formula & space group & theory & result & expt. \\
\hline
intermetallic Cs$_2$InBi & Ibca, no. 73 & HSE06 hybrid DFT & calculated E$_g$^dir 0.61 eV & - \\
F2 In1 K1 O1 & P4/mmm, no. 123 & r2SCAN meta-GGA & average volume per atom 15.2 Å³/atom & - \\
RbMnF$_4$ (rubidium manganese fluoride) & P4/mmm, no. 123 & GGA-PBE & average volume per atom 16.7 Å³/atom & RbMnF4 (P21/c): volume = 15.33 Å³/atom (293 K, diffraction) \\
K$_4$BaO$_3$ (potassium barium oxide) & I$\bar{4}$m2, no. 119 & HSE06 hybrid DFT & calculated band gap 3.06 eV & - \\